DFT results

crystal, space group, case, method, remark, result, experiment
Mo2CrMn, No. 225, -, HSE06, -, elastic stiffness constant C44 130.7 GPa; VRH Poisson's ratio 0.293; polycrystalline longitudinal sound velocity 7.055 km s⁻¹; polycrystalline shear wave velocity 3.817 km s⁻¹; Debye temperature from elastic wave velocities 536.9 K, -
C6H4BrNO, No. 4, -, evGW0@r2SCAN, -, calculated lowest direct bandgap 2.624 eV, -
cesium trichlorovanadate(II) (CsVCl3), No. 194, (0001)-plane biaxial strain: +1%, r2SCAN, "doubtful: the run may have ended in a false, metastable or unconverged electronic or spin state", cell parameter a 7.412 Å; unit-cell parameter c 5.753 Å; density 3.521 g cm⁻³; average nearest-neighbour interatomic distance 2.704 Å; smallest first-neighbour distance of chlorine 2.463 Å; longest Cl bond length in the first coordination shell 2.463 Å, "unstrained CsVCl3 (P63/mmc): a = 7.187, c = 5.989 Å (diffraction)"
β-quartz GeO2, P6222, -, GW (G0W0@HSE06), -, calculated lowest direct bandgap 7.243 eV, "GeO2 (rutile, P42/mnm): optical gap = 5.35 eV (direct-allowed transition)"
Ru2AlB2, Cmmm, -, TM, -, average DOS within approximately ±0.2 eV of the Fermi level 0.334 states/eV per atom, -
tetragonal caesium superoxide, No. 139, -, PET-OMat-S (machine-learned potential), -, lowest Γ-point phonon frequency excluding acoustic modes (imaginary reported as negative) 107.6 cm^-1, -
Au2SnBi, P-6m2, P-6m2 order with 50% unlike pairs, r2SCAN, -, average DOS within approximately ±0.4 eV of the Fermi level 0.392 states/eV per atom; energy relative to the P3m1 ordering 0.682 meV per atom, -
Cu2PbAs2, No. 122, -, LDA, -, average volume per atom 20.8 Å^3/atom, -
W3S2Se2Te2, No. 156, under an applied pressure of 1 GPa, HSE06+D3, -, calculated bandgap 1.04 eV, -
Tl4C2Te5Se, C2, -, HSE06, doubtful: it includes the strain energy of another functional's geometry, formation enthalpy 0.25 eV atom⁻¹, -
VAu5As, No. 123, -, LDA, not the ground state, lowest Γ-point phonon frequency excluding acoustic modes (imaginary reported as negative) 55.67 cm^-1, -
Lu2MoWN6, No. 146, -, mBEEF, -, calculated lowest direct bandgap 1.886 eV, -
calcium scandium oxide (CaSc2O4), No. 62, under +1.8% shear between [100] and [010], HSE06, -, calculated bandgap 5.22 eV, -
In2ZnN, No. 63, under uniaxial strain of +3% in the [100] direction, N12, -, average DOS within approximately ±0.2 eV of the Fermi level 0.229 states/eV per atom, -
Sb4Te2S, No. 166, -, rVV10, -, formation enthalpy -0.15 eV atom⁻¹, -
V11Fe, No. 71, -, r2SCAN+rVV10, -, average volume per atom 12.8 Å^3/atom, -
NiPtO4, P-3m1, -, SCAN0, -, calculated bandgap 2.22 eV, -
barium molybdate(VI) (BaMoO4), No. 88, under an applied pressure of 16 GPa, PET-OMat-S (machine-learned potential), -, average volume per atom 14.4 Å^3/atom, -
FeCo2Pb, No. 225, in the FeCo2Ga lattice, WC, -, average DOS within approximately ±0.2 eV of the Fermi level 1.535 states/eV per atom; ⟨v_F⟩ 1.759 10⁵ m/s; spin polarization near E_F -75.38 %; maximum site-projected spin moment 2.658 μB, -
Cd6S2SeTe3, No. 8, -, AM05, -, conduction-band effective mass 0.07 m_e, -
Mg2HgZnS4, No. 156, -, MACE-MPA-0 (machine-learned potential), -, lowest Γ-point phonon frequency excluding acoustic modes (imaginary reported as negative) 32.24 cm^-1, -
Y6AsP4Bi, C2/m, +0.8% uniaxial strain along [001], r2SCAN, -, longest Y bond length in the first coordination shell 3.041 Å; average transverse strain -0.191 %, -
SrAg2Te2, No. 139, -, evGW0@r2SCAN, -, calculated lowest direct bandgap 1.314 eV, -
Ti4TaCrC4, No. 156, -, r2SCAN, doubtful, maximum site-projected spin moment 2.546 μB, -
Pd2Pt6In, Imm2, +0.75% biaxial strain in the (100) plane, SevenNet-l3i5 (machine-learned potential), -, average volume per atom 16.1 Å^3/atom, -
InGa5P2As4, No. 6, (001)-plane biaxial strain: +2.4%, PBEsol, -, average volume per atom 23.5 Å^3/atom, -
Ti3Sn, No. 221, (110)-plane biaxial strain: -2.4%, PBEsol, -, average DOS within approximately ±0.2 eV of the Fermi level 1.438 states/eV per atom; strain energy 15.60 meV per atom; average of the two in-plane principal stresses (tension taken as positive) -6.053 GPa, -
Ba2SrMgS4, No. 10, -, HSE06, -, calculated bandgap 3.01 eV, -
Zn2SnSiAs4, No. 82, -, HSE06, -, calculated bandgap 1.37 eV, -
WMoSeTe3, No. 187, -, revTPSS, doubtful: it includes the strain energy of another functional's geometry, formation enthalpy -0.30 eV atom⁻¹, -
Ir3Rh5, No. 123, -, SevenNet-l3i5 (machine-learned potential), -, elastic stiffness constant C44 136.2 GPa; VRH Poisson's ratio 0.345; polycrystalline longitudinal sound velocity 5.171 km s⁻¹; polycrystalline shear wave velocity 2.516 km s⁻¹; Debye temperature from elastic wave velocities 345.8 K, -
Lu2SSe2, C2, -, r2SCAN, -, average volume per atom 26.3 Å^3/atom, -